Simulation summary

| Formula | Space group | System | Theory | Remark | Result | measured |
|---|---|---|---|---|---|---|
| TiCaO3 | R-3, #148 | spin polarization neglected | r²SCAN | - | volume 12.1 Å³ per atom | TiCaO3 (Pnma): volume = 11.17 Å³/atom (298 K, diffraction) |
| Na2GeO3 | Cmc2_1, #36 | - | the RPA on the volume (on PBEsol's orbitals) | - | volume by the RPA 13.90 Å³ per atom | volume = 13.78 Å³/atom (diffraction) |
| RbSc2F7 | Cmmm | (130) surface | r²SCAN | - | surface energy 0.45 J/m² | - |
| FeInB2O6 | R-3, #148 | (10-14) surface plane | r2SCAN+U | - | ionization potential 7.07 eV | - |
| BaCa2Al2O6 | P21/c | no spin | r²SCAN | - | formation energy -3.14 eV per atom | - |
| AgLi2Sb | F-43m, #216 | (111) surface plane | r²SCAN | - | surface energy 0.50 J/m² | - |
| GaS | R-3m, #166 | (0001) surface plane | r2SCAN+rVV10 | - | ionization potential 6.13 eV | GaS (P63/mmc): ionisation energy = 6.5 eV (ultraviolet photoemission in ultrahigh vacuum) |
| SnP2Se6 | R3, #146 | - | AMSET (on r2SCAN's bands) | - | mobility of electrons in the cell 160.5 cm²/(V s); mobility of holes in the cell 19.7 cm²/(V s) | - |
| Ba3Hf2O7 | I4/mmm | - | HSE | - | computed least direct gap 5.28 eV; density 7.72 g/cm³; energy above competing phases -1 meV/atom | - |
| SrAs2S4 | P1, #1 | - | diffusion Monte Carlo on cohesion (with LDA's fixed nodes, against r2SCAN) | - | correction by diffusion Monte Carlo to the cohesive energy -0.05 eV per atom | - |
| Mo2CaO4 | Fd-3m, #227 | - | r2SCAN+U+rVV10 | - | computed band gap 2.96 eV | - |
| delafossite CuGaO2 | R-3m | - | AFQMC on cohesion (against r2SCAN) | - | correction by AFQMC to the cohesive energy -0.01 eV per atom | - |
| MgBa2H6 | P-3m1, #164 | - | r²SCAN | - | density 3.99 g/cm³; energy above competing phases -23 meV/atom; cohesive energy 2.77 eV/atom | - |
| Fe2SrSi2 | I4/mmm, #139 | - | r²SCAN | - | computed band gap 0.00 eV | - |
| stetindite (CeSiO4) | - | - | HSE | - | computed band gap 3.33 eV | - |
| CuLuCaS3 | Cmcm, #63 | - | HSE | - | net magnetic moment 0.00 μB per atom | - |
| MoLi3O4 | P-1, #2 | (01-1) surface plane | r²SCAN | - | surface energy 0.79 J/m² | - |
| Ca2Zr3O8 | C2/m | - | r²SCAN | - | net magnetic moment 0.00 μB per atom | - |
| Zn3CuRh2 | Cmmm, #65 | (100) surface plane | r²SCAN | - | surface energy 1.77 J/m² | - |
| Mn4YBaP4 | P4/mmm, #123 | - | r²SCAN | - | largest atomic moment 3.33 μB; magnetisation 0.00 T; size of the spin polarisation at Fermi level 0.00 %; lead of parallel spins over the best other order -195 meV per magnetic atom | - |
| NaInSe2 | R-3m | - | HSE | - | computed least direct gap 2.12 eV | - |
| gamma-Ti3O5 | C2/c, #15 | - | r²SCAN | - | largest atomic moment 0.51 μB; magnetisation 0.27 T; size of the spin polarisation at Fermi level 94 %; lead of parallel spins over the best other order 4 meV per magnetic atom | - |
| BeNa2F4 | P2_1/c, #14 | - | HSE | - | computed least direct gap 9.21 eV | - |
| NaAlO2 | Fd-3m | - | HSE | - | computed band gap 2.87 eV | - |
| ordered K0.2Na0.8Cl | R-3m, #166 | - | r2SCAN+rVV10 | - | density 2.23 g/cm³; energy above competing phases 12 meV/atom; cohesive energy 3.36 eV/atom | - |
| In4RuTm5 | P4/mmm, #123 | - | r²SCAN | 4f moments left out | largest atomic moment 0.17 μB; magnetisation 0.01 T; size of the spin polarisation at Fermi level 3 % | - |
| AlGaMn | P4/nmm, #129 | - | r²SCAN | - | formation energy -0.18 eV per atom | - |
| Ga2BaSiS6 | P1, #1 | - | HSE | - | volume 23.5 Å³ per atom | - |
| Rb2SiTe4 | P2_1/c, #14 | - | HSEsol | - | net magnetic moment 0.00 μB per atom | - |
| Li4O3H3Br | P2_1/m, #11 | - | r²SCAN | - | shear modulus 11 GPa; Young's modulus 27 GPa | - |
| LiSbTeO6 | P-31c, #163 | - | r²SCAN | - | volume 12.2 Å³ per atom | - |
| ZnZr2 | I4/mmm, #139 | (112) surface plane | r²SCAN | - | surface energy 1.81 J/m² | - |